Calculated properties

Formula & Symmetry & Case & Theory & Remark & Result & experiment \\
\hline
MgCdHg2S4 & I-42m & - & PBE0 & - & theoretical band gap 2.34 eV & - \\
TiSi2 & P21/m & - & HSE06 & - & volume 14.0 Å³ per atom & TiSi2 (Fddd): volume = 14.14 Å³/atom (diffraction) \\
orthorhombic Li$_{5}$AgCu$_{4}$ & Cmmm, no. 65 & uniaxial strain ε = -1.5% along [100] & MACE-MPA-0 (machine-learned potential) & without LO-TO splitting & highest zone-center phonon 410 cm⁻¹ & - \\
monoclinic Bi$_{2}$Te$_{5}$ & C2/m, no. 12 & - & optB86b-vdW & - & density of states within about 0.2 eV of the Fermi level 0.151 states/eV per atom & - \\
MnNa3H6 & R-3 & -1.2% equibiaxial strain in (11-20) & AM05 & - & largest spin moment on one atom 2.121 μB & - \\
tetragonal NbMoSi$_{4}$ & P4/mmm, no. 123 & - & r2SCAN & - & phonon-limited resistivity at 300 K 18.2 μΩ cm & - \\
SrCa2S3 & P-3m1 & - & mBJ & - & electron effective mass 0.50 electron masses & - \\
rhombohedral Mg$_{4}$RhPd$_{2}$Au & R$\bar{3}$m, no. 166 & - & HSE06 & - & theoretical band gap 0.00 eV & - \\
hexagonal LaPtTe & P$\bar{6}$m2, no. 187 & - & PBEsol & - & lowest optical phonon at the zone centre (negative if imaginary) -28.59 cm⁻¹ & - \\
tetragonal In$_{3}$NbTe$_{2}$ & I4/mmm, no. 139 & - & PBEsol & - & formation energy 0.30 eV per atom & - \\
monoclinic ordered In$_{0.6}$Ga$_{0.2}$Al$_{0.2}$As & Cm, no. 8 & - & PBEsol & - & bulk modulus 61 GPa & - \\
orthorhombic Pb$_{3}$CdSeTe$_{3}$ & Amm2, no. 38 & - & r2SCAN+SOC & - & formation energy -0.44 eV per atom & - \\
orthorhombic SrMgAuSiGe & C222$_{1}$, no. 20 & - & AM05 & doubtful: it includes the strain energy of another functional's geometry & energy of mixing from SrMgAuSi2 and SrMgAuGe2 in the I-4m2 structure -0.566 meV/atom & - \\
orthorhombic LiGaSSe & I2$_{1}$2$_{1}$2$_{1}$, no. 24 & (010) biaxial strain, ε$_{∥}$ = -3%, ε$_{⊥}$ = 0 & HSE06 & doubtful: two programs disagree under PBEsol & shortest distance from Ga to its first shell of neighbours 2.274 Å & - \\
marcasite iron ditelluride & - & at 3 gigapascals & PBEsol & without LO-TO splitting & highest zone-center phonon 290 cm⁻¹ & - \\
HgHfCl6 & R-3 & +4.5% uniaxial strain along [0001], other dimensions held & PET-OMat-S (machine-learned potential) & - & energy relative to the unstrained cell 6.437 meV/atom; uniaxial stress, positive in tension 1.643 GPa & - \\
rhombohedral CsB$_{2}$NbO$_{6}$ & R$\bar{3}$m, no. 166 & - & r2SCAN & doubtful & hole mass (harmonic mean over directions) 1.889 m_e & - \\
ZrNi4Cu & F-43m & - & r2SCAN+rVV10 & - & volume 12.2 Å³ per atom & - \\
trigonal MgBeAsH & P3m1, no. 156 & - & PBEsol & - & bulk modulus 70 GPa & - \\
Zn3SnTe4 & I-42m & - & PET-OMat-S (machine-learned potential) & - & lowest optical phonon at the zone centre (negative if imaginary) 34.40 cm⁻¹ & - \\
tetragonal KCu$_{4}$S$_{3}$ & P4/mmm, no. 123 & - & PBEsol & - & bulk modulus 54 GPa & - \\
tetragonal SrZn$_{2}$Al$_{2}$ & I4/mmm, no. 139 & - & PBEsol & - & density of states within about 0.2 eV of the Fermi level 0.364 states/eV per atom; Drude plasma energy (mean over directions) 5.962 eV; Drude plasma energy (in the basal plane) 6.144 eV; Drude plasma energy (along c) 5.581 eV; resistivity times mean free path, ρλ (mean over directions) 12.27 10⁻¹⁶ Ω m²; resistivity times mean free path, ρλ (in the basal plane) 11.47 10⁻¹⁶ Ω m² & - \\
CsCl-type AuMg & - & (001) plane strained biaxially by +2.25% & r2SCAN & - & volume 17.7 Å³ per atom & unstrained AuMg (Pm-3m): volume = 17.31 Å³/atom (diffraction) \\
trigonal Ag$_{3}$Te$_{2}$ & P$\bar{3}$m1, no. 164 & - & LDA & - & volume 23.0 Å³ per atom & - \\